Compound & Space group & Method & Remark & Volume per atom [Å³/atom] & expt. \\
\hline
TiHfCN & P4/mmm & PBE & - & 11.2 & - \\
FeB4 & No. 58 & SevenNet-l3i5 (machine-learned potential) & - & 7.1 & volume 7.28 Å³/atom (diffraction) \\
NaH & Fm-3m & PET-MAD-S 1.6+D3(BJ) (machine-learned potential) & - & 13.1 & volume 14.53 Å³/atom (diffraction) \\
ordered GaP0.5As0.5 & No. 6 & GFN1-xTB (tight binding) & - & 23.2 & - \\
ordered TaAs0.5P0.5 & No. 44 & r²SCAN & - & 16.5 & - \\
AlGaCl6 & C2 & PBEsol+D3 & - & 21.6 & - \\
fluorite CdF2 & Fm-3m & PET-OMAD-S (machine-learned potential) & - & 13.1 & volume 13.03 Å³/atom (diffraction) \\
ZrGeSi & No. 22 & r²SCAN & - & 17.3 & - \\
PtBaGe & No. 198 & PBE & - & 26.8 & volume 25.59 Å³/atom (diffraction) \\
SnCdSc & No. 189 & SevenNet-0 (machine-learned potential) & - & 23.5 & - \\
Al & Fm-3m & PBE+D3(BJ) & - & 15.8 & volume 16.41 Å³/atom (diffraction) \\
TaWO4 & P-421m & SevenNet-l3i5 (machine-learned potential) & doubtful: it relaxed to a cell whose proportions differ from the given one's by over 8% & 12.6 & - \\
CrTiO4 & No. 65 & PBEsol & - & 9.9 & - \\
Ga2CO & No. 160 & SevenNet-l3i5 (machine-learned potential) & - & 12.8 & - \\
InAl2B3Sb5As & No. 1 & PBEsol & - & 23.0 & - \\
antiperovskite AlLa3C & - & PET-OMat-S (machine-learned potential) & - & 28.1 & - \\
L10 NiPt & P4/mmm & PBE & - & 13.4 & - \\
thortveitite (Sc2Si2O7) & No. 12 & SevenNet-l3i5 (machine-learned potential) & - & 11.8 & volume 11.47 Å³/atom (diffraction) \\
half-Heusler NiHfSi & - & PBEsol & - & 15.6 & - \\
ordered Zr0.25Ti0.75O2 & No. 71 & LDA+U & - & 10.8 & - \\
FeCo & No. 74 & PBEsol & - & 10.9 & FeCo (Pm-3m): volume 11.66 Å³/atom (diffraction) \\
Ta4MoWC2N4 & Cm & PBEsol & - & 11.1 & - \\
SnMn3 & No. 194 & SevenNet-l3i5 (machine-learned potential) & - & 14.3 & - \\
Ti & Fm-3m & PBEsol & - & 16.7 & Ti (P63/mmc): volume 17.64 Å³/atom (diffraction) \\
TiS & No. 187 & PBEsol & - & 14.3 & TiS (R-3m): volume 14.86 Å³/atom (diffraction) \\
SiGe2N4 & No. 11 & r²SCAN & - & 11.7 & - \\
Si10GeCSn8 & No. 1 & r²SCAN+SOC & - & 24.2 & - \\
In2AlP3 & Imm2 & PBE & - & 24.4 & - \\
antifluorite Li2S & No. 225 & PBEsol & - & 15.4 & volume 15.62 Å³/atom (diffraction) \\
ferroelectric TaLiO3 & No. 161 & PBEsol & - & 10.5 & volume 10.56 Å³/atom (diffraction) \\
GaAlSc4N6 & No. 12 & r²SCAN+D3(BJ) & - & 10.5 & - \\
SnNi3 & No. 59 & MACE-MPA-0 (machine-learned potential) & - & 12.9 & SnNi3 (Fm-3m): volume 13.37 Å³/atom (diffraction) \\